DFT results

We ran SG4 on cubic NbRu2 (No. 227) and found that its bulk modulus is 283 GPa.

When tetragonal BaCd2Ge2 (No. 139) is calculated with r2SCAN, the volume is 25 Å³ per atom. In the lab, it shows a volume of 25.03 Å³/atom (298 K, diffraction).

We ran r2SCAN+rVV10+SOC on monoclinic C2HgN2S2 (No. 12) and found that its volume is 19 Å³ per atom. Experimentally, C2HgN2S2 (C2/m) has a volume of 20.12 Å³/atom (diffraction).

When tetragonal Cd2SeTe (No. 115) is calculated with HSE06, the calculated smallest direct gap is 1.316 eV.

We ran r2SCAN on tetragonal Zr2Ga (No. 139) and found that its calculated band gap is 0.0 eV. Experiment gives Zr2Ga (C16, I4/mcm) a band gap of 0 eV (a metal, no gap).

We ran HSE06+D3 on trigonal Hf2SnS6 (No. 164) (at 1.5 GPa) (remark: without LO-TO splitting) and found that its top optical phonon is 379 cm⁻¹.

When trigonal CaMgS2O8 (No. 164) is calculated with r2SCAN, the energy of formation is -2.3 eV per atom.

We ran WC on cubic FeRu3Si4 (No. 229) (remark: doubtful: the average over energy may be far from the value at the Fermi level itself, and can even change the other way) and found that its density of states within about 0.4 eV of the Fermi level is 0.236 states/eV per atom.

We ran r2SCAN+rVV10 on tetragonal Zr4CoAg (No. 123) and found that its energy of formation is -0.2 eV per atom.

When rhombohedral ZnAlAsTe (No. 160) is calculated with LDA, the energy of formation is -0.4 eV per atom.

When PdCuAl2 (P4/mmm) (on the lattice of PdCuZn2) is calculated with HSE06, the calculated band gap is 0.0 eV.

We ran PET-MAD-S 1.6 (machine-learned potential) on tetragonal AgCuIn (No. 107) (-4.5% biaxial strain in the (100) plane) (remark: without LO-TO splitting) and found that its top optical phonon is 172 cm⁻¹.

When tetragonal CsKIn2Pb2 (No. 99) (+1.12% shear strain between [100] and [001]) is calculated with HSE06 (remark: without LO-TO splitting), the top optical phonon is 125 cm⁻¹.

We ran PET-MAD-S 1.6 (machine-learned potential) on tetragonal niobium monoarsenide (No. 109) (-2.4% biaxial strain in the (100) plane) and found that its volume is 17 Å³ per atom. Experiment gives unstrained NbAs (I41md) a volume of 17.39 Å³/atom (diffraction).

We ran SevenNet-l3i5+D3(BJ) (machine-learned potential) on orthorhombic ZnBiBr (No. 63) (remark: doubtful: it relaxed to a cell whose proportions differ from the given one's by over 8%) and found that its volume is 31 Å³ per atom.

We ran PBEsol on monoclinic K2CdBr2Cl2 (No. 12) (-2.25% biaxial strain in the (001) plane, other dimensions held) (remark: without LO-TO splitting) and found that its top optical phonon is 237 cm⁻¹.

When tetragonal RbNaH2Cl4 (No. 97) is calculated with DD-RSH-CAM+SOC, the calculated smallest direct gap is 8.371 eV.

When tetragonal YScGe (No. 129) is calculated with HSE06, the density of states within about 0.2 eV of the Fermi level is 0.446 states/eV per atom, the shear modulus (Hill average) is 60.50 GPa, the Young's modulus (Hill average) is 144.2 GPa, the elastic constant C11 is 139.2 GPa, the elastic constant C12 is 53.87 GPa and the elastic constant C13 is 34.36 GPa.

When rhombohedral LaZnPO (No. 166) is calculated with mTASK, the mean electron mass is 0.29 electron masses.

When tetragonal Fe3GaAl2 (No. 123) (-2.4% biaxial strain in the (001) plane) is calculated with PBEsol+SOC, the calculated band gap is 0.0 eV.

When orthorhombic BaSrIn2N2 (No. 74) is calculated with rev-vdW-DF2, the volume is 23 Å³ per atom.

When Li2PbF6 (P-31m) is calculated with LDA, the volume is 11 Å³ per atom.

We ran PBEsol on HSE06 bands + SOC on beta-dimagnesium silicide (-1% biaxial strain in the (111) plane) and found that its electron mobility at 300 K (mean over directions) is 572.9 cm²/(V s), its electron mobility at 300 K (in the strained plane, on average) is 504.7 cm²/(V s), its electron mobility at 300 K (normal to the strained plane) is 709.3 cm²/(V s), its hole mobility at 300 K (mean over directions) is 196.2 cm²/(V s), its hole mobility at 300 K (in the strained plane, on average) is 253.6 cm²/(V s) and its hole mobility at 300 K (normal to the strained plane) is 81.49 cm²/(V s). Experimentally, unstrained Mg2Si (Fm-3m) has a hole mobility of 65 cm²/(V s) (300 K, Hall mobility). Experimentally, unstrained Mg2Si (antifluorite, Fm-3m) has an electron mobility of 400 cm²/(V s).

When cubic Fe7Pt (No. 229) (on the lattice of Fe7Ni) is calculated with r2SCAN, the mean distance to the nearest neighbour is 2.469 Å and the mean distance from the Pt site to its 8 nearest neighbours is 2.469 Å.

When trigonal copper germanium sulphide (No. 157) is calculated with PET-OMat-S (machine-learned potential) (remark: without LO-TO splitting), the top optical phonon is 329 cm⁻¹.

When monoclinic Ba3SrMg2P4 (No. 8) is calculated with vdW-DF3-opt2, the volume is 29 Å³ per atom.

We ran HSE06 on tetragonal La2RhCuC (No. 123) (on the lattice of La2RhAuC) and found that its calculated band gap is 0.0 eV.

We ran PBEsol on ferroelectric lithium metaniobate (remark: without LO-TO splitting) and found that its top optical phonon is 877 cm⁻¹. Experimentally, LiNbO3 (R-3) has a highest zone-centre phonon of 738 cm⁻¹ (powder, Raman scattering).

When MgInBr2Cl (P4/mmm) is calculated with HSE06, the lattice constant a is 5.367 Å, the lattice constant c is 4.888 Å, the density is 3.944 g/cm³, the mean distance to the nearest neighbour is 2.777 Å and the mean distance from Br to its 2 nearest neighbours is 2.683 Å.

We ran PET-MAD-S 1.6+D3(BJ) (machine-learned potential) on monoclinic ScInSe3 (No. 11) and found that its energy of formation is -1.3 eV per atom.

We ran HSEsol+SOC on rhombohedral In5Al3Sb8 (No. 160) and found that its volume is 32 Å³ per atom.

We ran N12 on tetragonal CaAlSi (No. 129) and found that its energy of formation is -0.4 eV per atom.